First-principles data

Task: estimate the PBEsol result for orthorhombic Co1 Ge1 Pt1 Si1 in Pmn21, orthorhombic.
Answer: mass per unit volume 10.65 g/cm³, mean nearest-neighbor separation 2.343 Å, cell length a 3.486 Å, cell length b 5.313 Å, c 5.972 Å and average of the 10 shortest interatomic distances from the Co site 2.593 Å

Task: estimate the PET-OMAD-S (machine-learned potential) result for trigonal Cu2 Ir1 in P-3m1, trigonal.
Answer: arithmetic mean of the Voigt and Reuss shear moduli 87.97 GPa, VRH Young's modulus 231.8 GPa, c11 385.3 GPa, c12 167.8 GPa, c13 120.0 GPa and c33 334.4 GPa

Q: What does LDA give for trigonal Pb1 Se2 Zn1 in P3m1, trigonal?
A: The calculated min. direct gap is 1.244 eV.

Q: What does SevenNet-l3i5 (machine-learned potential) give for rhombohedral Co3 Ir1 Si4 in R3, rhombohedral (remark: without LO-TO splitting)?
A: The top zone-centre optical mode is 390 1/cm.

Task: estimate the r2SCAN result for trigonal C1 Mo1 N3 Ta1 V2 in P3m1, trigonal (biaxially strained by +1.2% in the (0001) plane).
Answer: DOS(E_F) 0.263 states/eV per atom, elastic strain energy 5.714 meV atom⁻¹ and average in-plane normal stress (+ tensile, − compressive) 7.871 GPa

Task: estimate the r2SCAN result for B2 RuAl in Pm-3m (+2% biaxial strain in the (111) plane).
Answer: V/N 14 Å^3/atom
As measured, unstrained RuAl (Pm-3m) has a volume of 13.39 Å³/atom (diffraction).

Task: estimate the r2SCAN result for orthorhombic Ge1 Ni1 Pd1 Si1 in Pmm2, orthorhombic (external pressure of 4.5 GPa).
Answer: N(E) within ~0.2 eV of E_F 0.287 states/eV per atom and avg. Fermi velocity v_F 6.513 10⁵ m/s

Task: estimate the LDA result for monoclinic C1 O4 Sn1 in P21, monoclinic.
Answer: calculated min. direct gap 1.700 eV

Q: What does PBE give for trigonal S1 Se1 Sn1 Zn1 in P3m1, trigonal (remark: doubtful: it relaxed to a cell whose proportions differ from the given one's by over 8%)?
A: The calculated min. direct gap is 1.270 eV.

Q: What does PBE give for trigonal Pt2 S6 Ti1 in P-3m1, trigonal (remark: doubtful: it includes the strain energy of another functional's geometry)?
A: The formation energy per atom is -0.7 eV atom⁻¹.

Task: estimate the SCAN result for cubic perovskite KPbBr3 in Pm-3m.
Answer: calculated bandgap energy 1.8 eV

Q: What does r2SCAN give for BaSrMoWO8 in I-4 (on the lattice of BaCaMoWO8)?
A: The calculated bandgap energy is 4.4 eV.

Task: estimate the PBE+D3(BJ) result for an ultrathin sheet of Al2 S1 Se1 (remark: doubtful: it includes the strain energy of another functional's geometry).
Answer: formation energy per atom -0.7 eV atom⁻¹

Task: estimate the LDA result for rhombohedral Ag1 Co1 O2 in R-3m, rhombohedral (+1.5% [0001] uniaxial strain) (remark: doubtful: the gap is so narrow that the bands may be crossed or inverted).
Answer: calculated min. direct gap 0.283 eV

Q: What does HSE03 give for rhombohedral Al2 Se3 in R3, rhombohedral?
A: The calculated bandgap energy is 1.9 eV.
As measured, Al2 Se3 (α) has a band gap of 3.1 eV.

Task: estimate the PBE result for monoclinic Ga3 N8 V3 in Pm, monoclinic.
Answer: hole effective mass m_h* harmonically averaged over directions 1.466 mₑ

Q: What does HSE06@PBE give for trigonal Mg1 Se3 Zn2 in P3m1, trigonal?
A: The calculated bandgap energy is 2.7 eV.

Q: What does PBE give for tetragonal O9 Pb2 Sn1 Ti3 in P4/mmm, tetragonal (external pressure of 4 GPa)?
A: The calculated min. direct gap is 1.337 eV.

Q: What does r2SCAN give for an ultrathin sheet of Fe2 P1 Sb1 Se6 (in the Mn2SbPSe6 lattice)?
A: The largest on-site spin moment is 1.197 μB.

Task: estimate the PBEsol result for orthorhombic O9 Ta2 Te2 in Fdd2, orthorhombic.
Answer: cell length a 7.030 Å, cell length b 28.89 Å, c 7.080 Å, mass per unit volume 7.030 g/cm³ and mean nearest-neighbor separation 1.893 Å

Task: estimate the SCAN result for TiAl2 in Cmmm (+1.8% shear strain between [010] and [100]).
Answer: N(E) within ~0.2 eV of E_F 0.397 states/eV per atom

Q: What does PBEsol give for B2 CaCd in Pm-3m?
A: The cell length a is 3.773 Å, the mass per unit volume is 4.715 g/cm³ and the mean nearest-neighbor separation is 3.268 Å.
When CaCd (Pm-3m) is measured, a = 3.83 Å (bcc).

Task: estimate the SevenNet-l3i5 (machine-learned potential) result for tetragonal O6 Ti1 Zr2 in I4/mmm, tetragonal.
Answer: formation energy per atom -3.1 eV atom⁻¹

Task: estimate the MEAM (force field) result for monoclinic Co4 Fe3 Ni5 in P2/m, monoclinic.
Answer: arithmetic mean of the Voigt and Reuss shear moduli 89.88 GPa, VRH Young's modulus 235.0 GPa, Hill-averaged Poisson ratio 0.307, longitudinal sound speed in the polycrystalline material 6.141 km s⁻¹, shear sound speed (polycrystalline) 3.240 km s⁻¹ and θ_D^el 481.2 K

Task: estimate the GFN1-xTB (tight binding) result for trigonal Mo1 S2 Se2 W1 in P3m1, trigonal (biaxially strained by +3% in the (0001) plane).
Answer: elastic strain energy 18.82 meV atom⁻¹ and average in-plane normal stress (+ tensile, − compressive) 5.267 GPa

Q: What does PBE give for orthorhombic As3 In4 P1 in Pmm2, orthorhombic (biaxially strained by +1.2% in the (001) plane)?
A: The lowest zone-centre optic mode frequency (negative when imaginary) is 47.57 1/cm.

Q: What does PBE+U give for hexagonal Gd2 Rh1 Si3 in P63/mmc, hexagonal?
A: The V/N is 20 Å^3/atom.

Task: estimate the PBEsol result for trigonal Al1 Ga3 P3 Sb1 in P3m1, trigonal (biaxially strained by +1.5% in the (10-10) plane).
Answer: V/N 23 Å^3/atom

Task: estimate the LDA result for tetragonal Co1 Fe3 Mn1 Ni1 in P4mm, tetragonal (in the Fe3CoPtNi lattice).
Answer: mean nearest-neighbor separation 2.449 Å and average of the 14 shortest interatomic distances from the Mn site 2.621 Å

Task: estimate the rSCAN result for fluorite MgF2 in Fm-3m (-3% uniaxial strain along [110]).
Answer: V/N 10 Å^3/atom
Experiment gives unstrained MgF2 (P42/mnm) a volume of 10.73 Å³/atom (diffraction).

Q: What does PBE give for ZrSi3CGe3 in R3m?
A: The N(E) within ~0.2 eV of E_F is 0.315 states/eV per atom.

Task: estimate the PBE result for orthorhombic Ca2 Nb1 O6 Sc1 in Pmm2, orthorhombic.
Answer: V/N 14 Å^3/atom